Compound; Space group; System; Method; Remark; Volume [A^3/atom]; experiment
PuNi2Si2; No. 139; -; MACE-MPA-0 (machine-learned potential); -; 15.2; -
YSiGe; No. 187; ordered P-6m2 structure with 100% unlike-atom pairs; r2SCAN+SOC; -; 20.4; -
Bi2Te3O10; No. 15; -; r2SCAN; -; 16.3; -
Sc6Ga2N; Fm-3m; -; MACE-MPA-0 (machine-learned potential); -; 19.0; -
Y6C2N; No. 12; (010) plane strained biaxially by +3%; PBEsol; -; 22.5; -
InGaO3 II; -; -; optB88-vdW; -; 12.1; volume = 11.42 Å³/atom (diffraction)
AgAuGa2Se4; No. 39; -; r2SCAN; -; 25.0; -
AsCl5; No. 12; -; r2SCAN+D3(BJ); -; 26.1; -
TiNi7; No. 187; -; PBEsol; -; 10.8; -
Cd5Be3S7Te; No. 8; -; HSE06; -; 21.7; -
Mn2CoGe; No. 216; -; r2SCAN; -; 13.2; -
Fe5GaIn2; No. 123; 10 GPa; SevenNet-0 (machine-learned potential); doubtful: it relaxed to a cell whose proportions differ from the given one's by over 8%; 13.2; -